## ScBiSbInO6 in R3, pressurized to 8 GPa
r2SCAN results
lattice constant a: 5.742 Å
lattice constant c: 13.82 Å
density: 7.406 g/cm³
mean distance to the nearest neighbour: 2.073 Å
shortest distance from In to its first shell of neighbours: 2.094 Å
longest distance from In to its first shell of neighbours: 2.195 Å

## Hf2S in P63/mmc, biaxially strained by +1.5% in the (0001) plane, cell otherwise fixed
PBEsol results
lowest optical phonon at the zone centre (negative if imaginary): 74.95 cm⁻¹

## Cu3Sn in Pm-3m
HSE06 results
theoretical band gap: 0.00 eV
experiment: Cu3Sn (Cmcm): band gap 0 eV (metallic, no gap)

## NiAgAl2 in Fm-3m
PET-OMat-S (machine-learned potential) results
formation energy: -0.26 eV per atom

## Ru2Pt in P-62m
PBEsol results
resistivity at 300 K: 22.8 μΩ cm

## Ga4NSb2As in I-42m
HSE06 results
formation energy: -0.14 eV per atom

## CaMg2P2 in P-3m1, -3.6% uniaxial strain along [0001]
PET-OMat-S (machine-learned potential) results
energy relative to the unstrained cell: 7.570 meV/atom
uniaxial stress, positive in tension: -3.020 GPa

## D03 Mg3Y
r2SCAN results
shear modulus (Hill average): 29.65 GPa
Young's modulus (Hill average): 72.36 GPa
elastic constant C11: 63.67 GPa
elastic constant C12: 32.79 GPa
elastic constant C44: 45.81 GPa
Poisson's ratio (Hill average): 0.220

## Hf4BN3 in Pm-3m
PBEsol results
lowest optical phonon at the zone centre (negative if imaginary): 149.1 cm⁻¹

## Sr2Ca2Ru4SiGe3 in I4mm
TPSS results
remark: doubtful: it includes the strain energy of another functional's geometry
energy of mixing from SrCaRu2Ge2 and SrCaRu2Si2 in the P4mm structure: -3.347 meV/atom

## MgPt2Ga in P4/mmm
r2SCAN results
elastic Debye temperature: 308.2 K

## AlV3O6 in R3
MACE-MPA-0 (machine-learned potential) results
remark: not the ground state; without LO-TO splitting
highest zone-center phonon frequency: 684 cm⁻¹

## GeO2 in P21/c, on the lattice of TiO2
PBEsol results
lowest optical phonon at the zone centre (negative if imaginary): 63.42 cm⁻¹

## 4H-ZnS in P63mc, -0.8% uniaxial strain along [0001]
PBEsol results
energy relative to the unstrained cell: 0.534 meV/atom
uniaxial stress, positive in tension: -0.966 GPa

## Al2W5 in R-3m
r2SCAN results
density: 14.82 g/cm³
mean distance to the nearest neighbour: 2.643 Å
lattice constant a: 4.461 Å
lattice constant c: 18.98 Å
mean distance from the Al site to its 8 nearest neighbours: 2.750 Å

## TaNi6Al in P4/mmm
MACE-MPA-0 (machine-learned potential) results
elastic constant C44: 140.1 GPa
Poisson's ratio (Hill average): 0.283
longitudinal speed of sound in a polycrystal: 5.828 km/s
transverse speed of sound in a polycrystal: 3.208 km/s
elastic Debye temperature: 467.4 K